DFT results

With PET-OMat-S (machine-learned potential), we obtain for Ru2Co2Cu2AlGa in P4mm (2 + 2 superlattice) an average volume per atom of 13 Å³ per atom. With PET-OMat-S (machine-learned potential), we obtain for inverse Heusler Fe2CoSi in F-43m an average volume per atom of 11 Å³ per atom. With PET-OMat-S (machine-learned potential), we obtain for Fe₂KSe₂ in I4/mmm, #139 an average volume per atom of 21 Å³ per atom. Calculations on CaRhGeN in P4/nmm with DFT (LDA) yield an average volume per atom of 16 Å³ per atom. Calculations on Sc₂C in P-3m1, #164 with DFT (PBEsol) yield an average volume per atom of 18 Å³ per atom. Calculations on BaSrAu2Si2 in P-6m2 (1 + 1 superlattice) with WC yield an average volume per atom of 25 Å³ per atom. Calculations on Heusler FeCo₂Ge with HISS yield an average volume per atom of 12 Å³ per atom. With DFT (PBEsol), we obtain for Co₂Cu₃Pd₃ in Pmmn, #59 ((2+2) SL) an average volume per atom of 12 Å³ per atom. With SG4, we obtain for BaSrCaSnO in Pmm2, #25 ((2+2) SL) an average volume per atom of 27 Å³ per atom. Calculations on Rh₃Co in Pm-3m, #221 with DFT (PBEsol) yield an average volume per atom of 13 Å³ per atom. With N12, we obtain for SmCoGe in P4/nmm, #129 an average volume per atom of 19 Å³ per atom. Calculations on Mo₂Pd₃Au₃ in Pmmm, #47 ((1+1) SL) with EAM (force field) yield an average volume per atom of 16 Å³ per atom. Calculations on LiPdAu in P-4m2 (2 + 2 superlattice) with PET-MAD-S 1.6 (machine-learned potential) yield an average volume per atom of 18 Å³ per atom. With DFT (r2SCAN), we obtain for LaYNi₂Au in Pmma, #51 ((2+2) SL) an average volume per atom of 20 Å³ per atom. Calculations on Lu₆InPbC₂ in P4/mmm, #123 ((2+2) SL) with DFT (r2SCAN) yield an average volume per atom of 22 Å³ per atom. Calculations on ordered Hf₀.₅Ti₀.₅W₂N in P2₁/m, #11 ((2+2) SL) with MACE-MPA-0 (machine-learned potential) yield an average volume per atom of 13 Å³ per atom. Calculations on Y2Si3Ge3 in Amm2 (1 + 1 superlattice) with hybrid DFT (HSE06) yield an average volume per atom of 20 Å³ per atom. With optPBE-vdW, we obtain for TiPdAu in Cmme, #67 ((2+2) SL) an average volume per atom of 17 Å³ per atom. Calculations on Fe₄MnCoPt₄Ni₂ in P4mm, #99 ((2+2) SL) with DFT (r2SCAN) yield an average volume per atom of 13 Å³ per atom. Calculations on BaPtGaSnGe in Aem2, #39 ((1+1) SL) with DFT (PBEsol) yield an average volume per atom of 23 Å³ per atom. Calculations on L12 TiZn3 in Pm-3m with DFT (PBEsol) yield an average volume per atom of 14 Å³ per atom. Measurements on it find a volume of 15.20 Å³/atom (diffraction). With DFT (r2SCAN), we obtain for Hf₂Fe₃As₂ in R3m, #160 an average volume per atom of 14 Å³ per atom. With DFT (PBEsol), we obtain for La₄MgAgPb₂ in P4/mmm, #123 ((3+3) SL) an average volume per atom of 29 Å³ per atom. With DFT (PBEsol), we obtain for Cr4BC in P4/nbm (1 + 1 superlattice) an average volume per atom of 9 Å³ per atom.